DFT results

## cubic PbHfO3 (Pm-3m)
MACE-MPA-0 (machine-learned potential) results
cell volume per atom: 14 Å³/atom
measured: PbHfO3 (Pbam): volume 14.10 Å³/atom (100 K, diffraction)

## MgZnHgTe3 (C222)
PET-MAD-S 1.6 (machine-learned potential) results
cell volume per atom: 32 Å³/atom

## Ga2AlP2As (Imm2)
GFN1-xTB (tight binding) results
cell volume per atom: 22 Å³/atom

## MgZn4S5 (R3m), -3.6% uniaxial strain along [11-20]
CHGNet 0.3.0 (machine-learned potential) results
cell volume per atom: 21 Å³/atom

## InScN2 (P3m1)
BLYP results
C33: 171.9 GPa
C44: 46.85 GPa

## InGaAlN3 (Cc)
GGA-PBEsol results
average electron effective mass: 0.17 m_e

## ZnC2S4 (P2_1/c)
r2SCAN+D3(BJ) results
E_form: 0.0 eV atom⁻¹

## hcp Cu (P6_3/mmc), +2.4% biaxial strain in the (11-20) plane
GFN1-xTB (tight binding) results
remark: without LO-TO splitting
highest optical phonon frequency at Γ: 131 cm^-1

## AlVAs2I2 (Amm2), -3% uniaxial strain along [100]
PBE+D3(BJ) results
magnetization M: 0.0 μB per atom

## γ-CuBr (F-43m), +1.6% uniaxial strain along [110]
GGA-PBEsol results
computed Eg^dir: 0.415 eV
measured: unstrained CuBr (F-43m): optical gap 2.96 eV (Z1)

## MgCdPCl (Pmm2)
RPBE results
E_form: -0.8 eV atom⁻¹

## HfTa5C6 (P-3m1)
revTPSS results
cell volume per atom: 11 Å³/atom